{"formula": "Cr1 Fe2 Ni5", "sg": "I4/mmm", "case": "-3% biaxial strain in the (001) plane", "xc": "SevenNet-0 (machine-learned potential)", "volume [A^3/atom]": 10.8}
{"formula": "C6H9N3S2", "sg": "P2_1", "case": "-1.2% biaxial strain in the (001) plane", "xc": "rVV10", "volume [A^3/atom]": 11.3}
{"formula": "C6 Ge2 Si5 Sn3", "sg": "P3m1", "case": "+1.6% biaxial strain in the (0001) plane", "xc": "rev-vdW-DF2", "volume [A^3/atom]": 15.5}
{"formula": "C6N6S3", "sg": "P21", "case": "at 2 GPa", "xc": "rVV10", "volume [A^3/atom]": 14.1, "experiment": "C6N6S3 (Pbca) at ambient pressure: volume 18.88 Å³/atom (diffraction)"}
{"formula": "Ba3 Eu1 O10 Ti4", "sg": "I4/mmm", "xc": "PBEsol", "volume [A^3/atom]": 13.7}
{"formula": "Ge1 Si7 Sn6", "sg": "Imm2", "case": "at 2 GPa", "xc": "GAM", "volume [A^3/atom]": 26.1}
{"formula": "F1 Ir1 S1", "sg": "P3m1", "xc": "HSE06+D3", "volume [A^3/atom]": 15.8}
{"formula": "β-molybdenum digermanide", "sg": "I4/mmm", "case": "+1.5% uniaxial strain along [100]", "xc": "r2SCAN", "volume [A^3/atom]": 15.2, "experiment": "unstrained MoGe2 (Pnma): volume 15.65 Å³/atom (diffraction)"}
{"formula": "Cl5 La2 N1 Na2", "sg": "I4/mmm", "xc": "rev-vdW-DF2", "volume [A^3/atom]": 27.4}
{"formula": "PF5", "sg": "P4/n", "xc": "rev-vdW-DF2", "volume [A^3/atom]": 12.8}
{"formula": "rhombohedral elemental phosphorus", "case": "-1% biaxial strain in the (0001) plane", "xc": "rev-vdW-DF2", "volume [A^3/atom]": 16.0, "experiment": "unstrained P (Cmce): volume 19.03 Å³/atom (293 K, diffraction)"}
{"formula": "2H-tungsten(IV) telluride", "case": "+0.75% uniaxial strain along [11-20]", "xc": "rev-vdW-DF2", "volume [A^3/atom]": 25.6}
{"formula": "ordered In0.8Ga0.2P", "sg": "I-4", "xc": "PET-OMat-S (machine-learned potential)", "volume [A^3/atom]": 25.2}
{"formula": "In1 K1 Te1", "sg": "Cmcm", "xc": "MS0", "volume [A^3/atom]": 37.2}
{"formula": "Ga1 Pd6 Zr1", "sg": "Cmmm", "case": "P4/mmm order", "xc": "PBEsol", "remark": "doubtful: it relaxed to a cell whose proportions differ from the given one's by over 8%", "volume [A^3/atom]": 15.0}
{"formula": "H2 N1 Tl1", "sg": "P2_1/m", "xc": "rev-vdW-DF2", "volume [A^3/atom]": 13.8}